Calculated properties

crystal  symmetry  system  functional  K_0 [GPa]  experiment
ZB InP  -  under biaxial strain of -1% in the (110) plane  PBEsol  70  unstrained InP (F-43m): bulk modulus 72.47 GPa
Nb-Ru-Al compound NbRu₃Al₂  P3̄m1, no. 164  -  PBEsol  238  -
copper indium gallium oxide (Cu₃In₂GaO₆)  C2/m, no. 12  -  PET-OMAD-S (machine-learned potential)  141  -
rock-salt CaTe  Fm3̄m, no. 225  -  PBEsol  41  bulk modulus 41.8 GPa (rocksalt)
antifluorite Li₂S  -  -  PBEsol  43  bulk modulus 52 GPa
Nowotny–Juza LiZnP  -  -  PBEsol  70  -
Cu3Au-type PtCu₃  -  pressure: 3 GPa  PBEsol  212  -
HfRuNiSi2  I-4m2  -  PBEsol  203  -
Ti-Ta-Cu compound TiTaCu₂  Pmmm, no. 47  -  r2SCAN  163  -
cubic SrCl₂  -  -  PET-OMAD-S (machine-learned potential)  37  bulk modulus 32.83 GPa (fluorite, 300 K, isothermal, from single-crystal constants, pulse ultrasonic elastic constants)
InAl₂P₂As  I4̄m2, no. 119  -  PBEsol  75  -
V₂WCN₂  P3m1, no. 156  -  PET-MAD-S 1.6 (machine-learned potential)  303  -
L10 PdZn  P4/mmm  -  PET-OMAD-S (machine-learned potential)  153  -
zinc-blende ZnS  -  -  PBEsol  80  bulk modulus 76 GPa (cubic ZnS type, mean cation polyhedral modulus, equals crystal's by symmetry)
Mg3PbSe4  Pm-3m  -  PBEsol  60  -
B2 YCu  -  -  PBE  70  bulk modulus 70.5 GPa (single crystal, from single-crystal elastic constants)
hafnium palladium silicide (HfPdSi)  F4̄3m, no. 216  -  PBEsol  160  -
LiBePS₄  I4̄, no. 82  -  PET-OMat-S (machine-learned potential)  36  -
GaBP₂  R3m, no. 160  uniaxial strain ∥ [112̄0]: +4.5%  PBEsol  99  -
cubic GaSb  -  under biaxial strain of -1% in the (110) plane  PBEsol  55  unstrained GaSb (zincblende, F-43m): bulk modulus 56.3 GPa
InGaN2  R-3m  +3% uniaxial strain along [0001]  PBEsol  183  -
C15 ScAl2  Fd-3m  -  PET-OMAD-S (machine-learned potential)  80  -
stishovite (SiO₂)  P4₂/mnm, no. 136  -  PET-OMAD-S (machine-learned potential)  281  bulk modulus 313 GPa (rutile type, single crystal, single-crystal XRD compression)
D022 TaAl3  I4/mmm  -  r2SCAN  143  -
TiVC2  P-4m2  -  PBEsol  198  -
Ti-W-Mo-Al compound TiWMoAl  F4̄3m, no. 216  -  PET-OMAD-S (machine-learned potential)  192  -
C₃Si₅  P4̄m2, no. 115  -  PBEsol  165  -
cesium rubidium chloride (CsRbCl₂)  P4/mmm, no. 123  -  PET-OMAD-S (machine-learned potential)  14  -
rock-salt YS  -  -  PBE  95  bulk modulus 93 GPa
C54 TiSi₂  Fddd, no. 70  -  PBEsol  153  bulk modulus 148.9 GPa (single crystal, Hill average of Nakamura's measured elastic constants)
B₂NP  P4̄m2, no. 115  -  GFN1-xTB (tight binding)  235  -
NaCl-type LaP  -  -  PET-OMAD-S (machine-learned potential)  65  bulk modulus 67 GPa